Task: estimate the rev-vdW-DF2 result for AsGe5Nb3 in C2.
Answer: formation energy from the elements -0.30 eV per atom

Q: What does DFT-r2SCAN give for BrClO2Pb2Zn in Cm (remark: doubtful: it includes the strain energy of another functional's geometry)?
A: The alloy formation enthalpy from the C2/m parent compounds Pb2ZnO2Br2 and Pb2ZnO2Cl2 is 1.772 meV atom⁻¹.

Task: estimate the PET-OMAD-S (machine-learned potential) result for SnTeZr in P4/nmm (remark: without LO-TO splitting).
Answer: top zone-centre optical mode 208 cm^-1

Measurements on unstrained AsLaRh (I41md) find a volume of 21.84 Å³/atom (diffraction).
Q: What does PET-OMat-S (machine-learned potential) give for AsLaRh in I4_1md (-1.5% (001) biaxial strain)?
A: The volume is 22.1 Å^3/atom.

Q: What does GW (G0W0 from HSE06) give for GeMg2Sb4Si in I-4?
A: The theoretical band gap is 1.33 eV.

Task: estimate the DFT-PBEsol result for BaO7SrV2 in C2 (remark: doubtful: the cell and its end members may not have kept one structure).
Answer: alloy formation enthalpy from the C2/m parent compounds Sr2V2O7 and Ba2V2O7 -0.310 meV atom⁻¹

Task: estimate the DFT-HSE06 result for GaTiZnZr in I-4m2.
Answer: theoretical band gap 0.00 eV

Q: What does DFT-PBEsol give for Nb3TiC2Sn2 in P3m1?
A: The formation energy from the elements is -0.61 eV per atom.

Q: What does DFT-PBEsol give for CGa2NV4 in P-3m1?
A: The K_0 is 193 GPa.

Q: What does DFT-r2SCAN give for AlGa2PSb2 in P3m1 (+0.75% uniaxial deformation along [1-100])?
A: The lattice constant a is 4.213 Å, the unit cell dimension c is 10.29 Å, the density ρ is 4.651 g/cm^3, the mean nearest-neighbor separation is 2.511 Å, the shortest P–X distance (X in the first shell) is 2.360 Å and the maximum first-shell P–neighbour separation r_max is 2.530 Å.

Q: What does DFT-HSE06 give for AcLuO2Se in C2/m?
A: The theoretical band gap is 2.83 eV.

Task: estimate the TM result for CuIn3S2Sb2 in P-4m2.
Answer: density of states within about 0.2 eV of the Fermi energy 0.228 states/eV per atom

Q: What does WC give for Ca3Se2Te in P-3m1?
A: The theoretical smallest valence-to-conduction band gap at the same k-point is 2.288 eV.

Q: What does HISS give for ScIn3GaN5 in R3m (-1.5% biaxial strain in the (0001) plane)?
A: The theoretical band gap is 2.22 eV.

Experimentally, unstrained NbRh3 (Pm-3m) has a volume of 14.43 Å³/atom (diffraction).
Q: What does r2SCAN-L give for NbRh3 in Pm-3m (-1.5% biaxial strain in the (110) plane)?
A: The volume is 14.4 Å^3/atom.

Experiment gives unstrained Ni3Al (Cu3Au type, Pm-3m) a band gap of 0 eV (a metal, no gap).
Task: estimate the vdW-DF2 result for γ′-trinickel aluminide in Pm-3m (+2% uniaxial deformation along [001]).
Answer: theoretical band gap 0.00 eV